Computed values

Formula; Space group; Case; measured; Functional; Remark; Result
Ga2AlN3; P31m, No. 157; -; Ga2AlN3 (alloy, P63mc): band gap 4.09 eV (film, photoluminescence peak); r2SCAN+D3(BJ)-ATM; -; "theoretical widest DOS gap near the Fermi level EF 3.116 eV; theoretical HOMO-LUMO gap 3.116 eV"
Nb7Ru6B8; P6/m, No. 175; P dopant on a B site (P_B) (6-fold site), 1 in 16; -; r2SCAN; -; mean density of states in a window of roughly ±0.4 eV centred on EF 0.425 states/eV per atom
Cu2MnGaSe4; I-42m, No. 121; neutral Ga antisite on the Mn site (Ga_Mn), 32-atom cell, from the pure elements; -; PET-OMat-S (machine-learned potential); -; formation energy E_f -0.6 eV
Nb6RhAu; Pm-3; -; -; HSE06; -; mean density of states in a window of roughly ±0.4 eV centred on EF 0.747 states/eV per atom
Ga3NP2; I-4m2, No. 119; (100) surface plane, 3.6 Å film; -; PBEsol+D3(BJ); -; E_vac − E_CBM 4.0 eV
Li2TaO3; C2/m; neutral O vacancy (site 1 of 2), 36-atom cell; -; HSEsol; -; "theoretical widest DOS gap near the Fermi level EF 2.640 eV; theoretical HOMO-LUMO gap 1.254 eV"
Ti2Pt2Se7Te; Pm, No. 6; Mo dopant on a Pt site (Mo_Pt) (next to 5 Se and 1 Te), 1 in 4; -; r2SCAN+rVV10; -; mean density of states in a window of roughly ±0.4 eV centred on EF 0.429 states/eV per atom
Cu2InSn; Pmmn, No. 59; (100) surface plane, 8.1 Å film; -; r2SCAN+D3(BJ); -; surface energy σ 1.2 J m-2
Au3AgIn3Sn; Pmm2, No. 25; -; -; PBEsol; -; mean density of states in a window of roughly ±0.4 eV centred on EF 0.308 states/eV per atom
zinc blende aluminum nitride; -; Co dopant on an Al site (Co_Al), 3.7% Co; -; r2SCAN; -; "net spin magnetic moment per cell 4 μB; largest local magnetic moment (spin contribution) 2.718 μB"
Ga6AlCN6; C2221, No. 20; far pair; -; SevenNet-0 (machine-learned potential); -; E_int of the pair (< 0 for attraction) 0.098 eV
CaSn2Se3; C2/m, No. 12; -; -; PET-OMat-S (machine-learned potential); -; V/N 28 Å3/atom
LiBaBi; P4/nmm; neutral Li vacancy, 24-atom cell, from the pure elements; -; SevenNet-l3i5 (machine-learned potential); -; formation energy E_f 0.9 eV
Mg4AgAu5InHg; P2/m, No. 10; -; -; PET-MAD-S 1.6 (machine-learned potential); -; V/N 18 Å3/atom
MgMoN2; P63/mmc, No. 194; Sn dopant on a Mo site (Sn_Mo), 1 in 8; -; BEEF-vdW; doubtful: it includes the strain energy of another functional's geometry; substitution energy 6.0 eV
rock salt yttrium mononitride; Fm-3m, No. 225; -; band gap 1.5 eV; PBE0; -; "theoretical widest DOS gap near the Fermi level EF 1.764 eV; theoretical HOMO-LUMO gap 1.764 eV"
In3AlP4; I-42m; Ga substituting for In (site 1 of 2), 1 in 12; In3AlP4 (alloy, P63mc): band gap 2.05 eV (nanostructure, 300 K, cathodoluminescence); PBE0-1/3; -; "theoretical widest DOS gap near the Fermi level EF 3.203 eV; theoretical HOMO-LUMO gap 3.203 eV"
cotunnite lead dichloride; Pnma, No. 62; (001) surface plane, 10.0 Å film; -; HSE06; -; valence band maximum below the vacuum level 7.8 eV
K2Ni3Se4; Fddd; (010) surface, 5.2 Å film; -; r2SCAN; -; E_vac − E_CBM 3.5 eV
Zr3S3Se2Te; Cm, No. 8; 2D sheet, 1 layer; -; HSE06+D3; -; valence band maximum below the vacuum level 5.6 eV
CaGe2O5; P-1; Lu substituting for Ca, 1 in 4; -; r2SCAN; -; "theoretical widest DOS gap near the Fermi level EF 3.168 eV; theoretical HOMO-LUMO gap 0.000 eV"
Zr3RhCo2Ga3; -; (10-10) slab, about 12 Å thick (on the ordered crystal's own axes), with Fe for the outermost Co; -; PBEsol; -; "mean nearest-neighbour (NN) spacing 2.526 Å; thickness between the outermost atoms 10.46 Å; shortest interatomic distance between a substituted site and the remainder of the film 2.464 Å"
LaIrSn3; I4mm, No. 107; (100) surface plane, 9.5 Å film; -; PBEsol; -; work function Φ 4.1 eV
barium aluminum niobate; P4/mmm, No. 123; neutral Al interstitial (Al_i), 30-atom cell; -; HSEsol; doubtful: the moment doesn't fit the electron count, so bands are partly filled on this k-mesh; "theoretical widest DOS gap near the Fermi level EF 2.061 eV; theoretical HOMO-LUMO gap 0.000 eV; net spin magnetic moment per cell 2.5 μB; largest local magnetic moment (spin contribution) 0.482 μB"
GaAl3B2P6; C2; -; -; r2SCAN; -; "lattice constant a 5.105 Å; lattice parameter b 15.99 Å; unit-cell edge length c 5.106 Å"
HfMo2N3; P6322; neutral O interstitial, 36-atom cell, from the pure elements; -; r2SCAN+D3(BJ); -; formation energy E_f 2.3 eV
Rh2NiIn3; P-3m1, No. 164; (10-10) surface plane, 7.8 Å film; -; HSE06; doubtful: it includes the strain energy of another functional's geometry; surface energy σ 1.3 J m-2
Tl4ZrS4; C2/m, No. 12; P dopant on a S site (P_S) (2-fold site), 1 in 12; -; r2SCAN+rVV10; -; "theoretical widest DOS gap near the Fermi level EF 1.088 eV; theoretical HOMO-LUMO gap 0.000 eV"
Ga3Al2PSb4; R3m, No. 160; -; -; SevenNet-l3i5 (machine-learned potential); -; lowest optical-branch frequency at the BZ center (negative for an imaginary mode) 31.04 cm-1
Co5NiS8; F-43m, No. 216; Au dopant on a Ni site (Au_Ni), 1 in 4; -; PBEsol; -; mean density of states in a window of roughly ±0.4 eV centred on EF 0.584 states/eV per atom
Cu2InAlSe4; I-42m, No. 121; Cd dopant on an In site (Cd_In), 1 in 4; -; vdW-DF-cx; doubtful: it includes the strain energy of another functional's geometry; substitution energy 0.2 eV
strontium orthostannate; P42/ncm, No. 138; Hf dopant on a Sn site (Hf_Sn), 1 in 4; -; LDA; doubtful: it includes the strain energy of another functional's geometry; substitution energy -6.3 eV